Computed values

Compound  Symmetry  System  Theory  Remark  Conduction-band effective mass [m₀]  measured
Mg1 O1  -  +1.6% uniaxial strain parallel to [001]  PBE  -  0.35  -
half-Heusler TiCoSb  -  (001) biaxial strain, ε∥ = +2.4%, ε⊥ = 0  PBEsol  doubtful  2.27  -
Se1 Zn1  -  lattice fixed to that of ZnS  revPBE  -  0.13  unstrained Se1 Zn1 (zincblende, F-43m): electron mass 0.14 m_e
Bi1 Co1 Ti1  F4̄3m  -  LDA  -  1.99  -
half-Heusler HfPtGe  F4̄3m  +1.6% uniaxial strain parallel to [001]  r²SCAN  doubtful  1.02  -
cubic BaF₂  Fm3̄m  at a pressure of 5 GPa  PBEsol+D3(BJ)  -  0.48  -
RbI  Pm-3m  on the lattice of CsI  SCAN  -  0.32  unstrained RbI (Fm-3m): electron mass 0.365 mₑ (the bare band mass, the polaron's being 0.72)
N2 Na1 Sb1  R3̄m  -  SCAN  -  0.21  -